Simulation summary

## Hg₂SSe in #156
Stillinger-Weber (force field) results
C44: 19.19 GPa

## lithium bismuthate in #148
PBE0@PBE results
calculated band-gap energy: 3.1 eV
lab value: LiBiO3 (Pccn): optical gap = 1.63 eV (diffuse reflectance)

## ZnMg₂O₃ in #139
GW (G0W0@PBE) results
calculated lowest direct band-gap energy E_dir: 5.315 eV

## Th2ZnN3 in Immm
LDA results
electronic DOS in a window of about ±0.4 eV centered on the Fermi energy: 0.222 states/eV per atom

## Nb₄LiO₅F in #123
SevenNet-l3i5 (machine-learned potential) results
remark: without LO-TO splitting
highest-frequency Γ mode without LO–TO splitting: 601 cm⁻¹

## 2H-tin(IV) sulfide in #164, (0001) biaxial strain, ε = +1%
GW (G0W0@PBE) results
calculated lowest direct band-gap energy E_dir: 2.317 eV
lab value: unstrained SnS2 (P-3m1): smallest direct gap = 2.88 eV (optical measurement)

## Mn₂Te₃ in #167, +1.6% (0001) biaxial strain, out-of-plane dimension fixed
LDA results
electronic DOS in a window of about ±0.2 eV centered on the Fermi energy: 0.820 states/eV per atom
highest spin moment of any atom: 2.637 Bohr magnetons

## AlGaNP in #26
GGA-PBEsol results
mean atomic volume: 15 A^3/atom

## Ti₂BiKO₆ in #123
GW (G0W0@PBE) results
calculated lowest direct band-gap energy E_dir: 3.288 eV
lab value: K0.5Bi0.5TiO3 (alloy, P4mm): optical gap = 3.01 eV (ceramic, direct-gap Tauc plot, UV-visible Tauc plot)

## Bi₂Ir₂Ba in #139
PET-MAD-S 1.6 (machine-learned potential) results
mean atomic volume: 27 A^3/atom

## Mg4Sn2SiGeO12 in R3
r2SCAN+rVV10 results
remark: doubtful
directionally averaged hole effective mass (harmonic mean): 2.341 mₑ

## zinc blende aluminum arsenide, uniaxially strained by +1.2% along [001]
PBE+D3(BJ) results
calculated lowest direct band-gap energy E_dir: 1.984 eV
lab value: unstrained AlAs (zincblende, F-43m): smallest direct gap = 2.95 eV (300 K)

## GaAlP2 in P3m1
LDA results
C33: 187.7 GPa
C44: 39.00 GPa
ν_H: 0.274
Vickers hardness (empirical model): 7.324 GPa
longitudinal wave velocity of the polycrystalline aggregate: 6.895 km/s
polycrystalline shear wave velocity: 3.846 km/s

## ScGaAlN3 in I4mm, +1.5% uniaxial strain along [110]
GGA-PBE results
lattice parameter a: 3.098 Å
c-axis length: 12.66 Å
ρ: 5.021 g/cm^3
mean nearest-neighbour (NN) spacing: 2.035 Å
smallest first-neighbour distance of scandium: 2.172 Å
distance from Sc to its farthest first-shell neighbor: 2.211 Å

## Sr2BiTaO6 in Pmm2
revPBE results
remark: doubtful
effective mass of electrons: 2.06 mₑ

## Ga₄TeSeS₂ in #156
PBEsol+D3(BJ) results
directionally averaged hole effective mass (harmonic mean): 0.231 mₑ

## melilite-type MgSr₂Ge₂O₇, uniaxially strained by +1% along [001]
r²SCAN results
lattice parameter a: 8.161 Å
c-axis length: 5.378 Å
ρ: 4.235 g/cm^3
mean nearest-neighbour (NN) spacing: 1.904 Å
smallest first-neighbour distance of oxygen: 1.733 Å
distance from O to its farthest first-shell neighbor: 1.937 Å

## MgSnO2 in P4mm
PBEsol+D3 results
mean atomic volume: 16 A^3/atom

## ZrAl₂BaO₆ in #121
SevenNet-l3i5 (machine-learned potential) results
lowest ω_opt(Γ) (< 0 if imaginary): -200.5 cm⁻¹

## hcp Y in P63/mmc, +2.4% biaxial strain in the (0001) plane
GGA-PBE results
lowest ω_opt(Γ) (< 0 if imaginary): 92.40 cm⁻¹

## TiPBr in #156, (0001) biaxial strain, ε = -1.5%
PBE+D3(BJ) results
remark: doubtful
direction-averaged optical dielectric constant: 16.53
n_∞ (orientational average): 4.066

## Pb₄AsTe₂Br in #2, P1̄-type ordering
PET-OMAD-S (machine-learned potential) results
E_form: -0.4 eV per atom

## Sc2LuAlO6 in P-6m2, at 6 GPa
LAK results
directionally averaged hole effective mass (harmonic mean): 1.316 mₑ

## BiAsSb₆Se₁₂ in #6, (001) biaxial strain, ε = -0.5%
PBE+D3(BJ) results
distance from Bi to its farthest first-shell neighbor: 2.970 Å
lattice strain perpendicular to the (001) planes: 0.542 %